{"formula": "Nb₃Cr", "sg": "Fm-3m, cubic", "xc": "SOGGA", "V/N [A^3/atom]": 16}
{"formula": "SrCaCo₄GaB₃", "sg": "C2, monoclinic", "xc": "PBEsol", "V/N [A^3/atom]": 13}
{"formula": "Ba₂In₃GaO₈", "sg": "R-3m, rhombohedral", "xc": "PBEsol", "V/N [A^3/atom]": 15}
{"formula": "In₃GaSe₄Te₄", "sg": "P1, triclinic", "xc": "HSE06", "V/N [A^3/atom]": 31}
{"formula": "Cs2MgI4", "sg": "I4/mmm", "xc": "PET-OMAD-S (machine-learned potential)", "V/N [A^3/atom]": 44}
{"formula": "YScFe2CGe2", "sg": "Cm", "xc": "r²SCAN", "V/N [A^3/atom]": 15}
{"formula": "Ba₂Zn₂SeS₃", "sg": "Pm, monoclinic", "xc": "MACE-MPA-0 (machine-learned potential)", "V/N [A^3/atom]": 34}
{"formula": "Ti4InBiN2", "sg": "P-6m2", "xc": "PBEsol", "V/N [A^3/atom]": 15}
{"formula": "CdSe", "sg": "P42/mnm", "measured": "CdSe (P63mc): volume = 28.05 Å³/atom (diffraction)", "xc": "r²SCAN", "V/N [A^3/atom]": 30}
{"formula": "Fr₂Ag₄Cu₂Te₃S", "sg": "Cm, monoclinic", "xc": "PET-MAD-S 1.6 (machine-learned potential)", "remark": "doubtful: it relaxed to a cell whose proportions differ from the given one's by over 8%", "V/N [A^3/atom]": 36}
{"formula": "YAgTeS", "sg": "Cmm2", "xc": "rSCAN", "V/N [A^3/atom]": 25}
{"formula": "μ-phase Ta₇Ni₆", "xc": "EAM (force field)", "V/N [A^3/atom]": 14}
{"formula": "SnSiS₂Te₂", "sg": "P2₁, monoclinic", "xc": "r2SCAN+D3(BJ)", "V/N [A^3/atom]": 32}
{"formula": "A15 V₃As", "sg": "Pm-3n, cubic", "xc": "PBEsol", "V/N [A^3/atom]": 13}
{"formula": "Mg6AuZn", "sg": "I4/mmm", "xc": "MACE-MPA-0 (machine-learned potential)", "V/N [A^3/atom]": 20}
{"formula": "SrMgAlSi₃", "sg": "P3m1, trigonal", "xc": "r²SCAN", "V/N [A^3/atom]": 20}
{"formula": "TlAsSe₃", "sg": "P2₁, monoclinic", "xc": "PET-MAD-S 1.6 (machine-learned potential)", "V/N [A^3/atom]": 30}
{"formula": "W₃SeS", "sg": "Cmcm, orthorhombic", "xc": "GFN1-xTB (tight binding)", "V/N [A^3/atom]": 17}
{"formula": "In₂GeS₅", "sg": "P1, triclinic", "xc": "HSE06", "V/N [A^3/atom]": 29}
{"formula": "WMoSn", "sg": "I4/mmm, tetragonal", "xc": "PBEsol", "V/N [A^3/atom]": 18}
{"formula": "LaFeGe₃", "sg": "I4mm, tetragonal", "measured": "volume = 19.01 Å³/atom (295 K, diffraction)", "xc": "PBEsol", "V/N [A^3/atom]": 18}
{"formula": "Pb₆Se₅S", "sg": "P-62m, hexagonal", "xc": "r²SCAN", "V/N [A^3/atom]": 29}
{"formula": "TaMo₃Se₈", "sg": "Pmm2, orthorhombic", "xc": "GFN1-xTB (tight binding)", "V/N [A^3/atom]": 19}
{"formula": "NiO₂", "sg": "R-3m, rhombohedral", "xc": "rVV10", "V/N [A^3/atom]": 10}
{"formula": "Hf₃Ti₃CoSb₂", "sg": "P-62m, hexagonal", "xc": "MACE-MPA-0 (machine-learned potential)", "V/N [A^3/atom]": 19}
{"formula": "Zr₂Ge", "sg": "I4/mcm, tetragonal", "xc": "r²SCAN", "V/N [A^3/atom]": 20}
{"formula": "Ag₂SiTe₃", "sg": "Cm, monoclinic", "xc": "r²SCAN", "V/N [A^3/atom]": 31}
{"formula": "Rh₇Pt₂", "sg": "P-31m, trigonal", "xc": "r²SCAN", "V/N [A^3/atom]": 14}
{"formula": "In₂Al₃P₃As₂", "sg": "Cm, monoclinic", "xc": "PBEsol", "V/N [A^3/atom]": 23}
{"formula": "Ba₆Au₃Sb₂As", "sg": "Immm, orthorhombic", "xc": "PET-OMat-S (machine-learned potential)", "V/N [A^3/atom]": 35}
{"formula": "Ca₂Pd", "sg": "P-62m, hexagonal", "xc": "r²SCAN", "V/N [A^3/atom]": 27}
{"formula": "Ba3AlGaGeSi", "sg": "Cc", "xc": "r²SCAN", "V/N [A^3/atom]": 31}